DFT results

Compound & Symmetry & Functional & Remark & Atomic volume [Å³/atom] & measured \\
\hline
Hf2ZrNbN3 & R3m & DFT-r2SCAN & - & 13.1 & - \\
ThTlTe2Br & P21/m, #11 & DFT-HSE06 & - & 40.8 & - \\
Hf5Al & P-62m & DFT-r2SCAN & - & 21.1 & - \\
ZrFe4Ge2 & P42/mnm, #136 & DFT-r2SCAN & doubtful & 14.2 & - \\
W2Al3Ge & Amm2, #38 & DFT-PBEsol & - & 15.0 & - \\
dicobalt carbide & Pnnm, #58 & DFT-r2SCAN & - & 8.9 & volume = 9.38 Å³/atom (diffraction) \\
LaAu2 & Imma, #74 & DFT-PBEsol & - & 22.9 & - \\
Mn2Al3Cd9 & C2 & PET-OMat-S (machine-learned potential) & - & 19.7 & - \\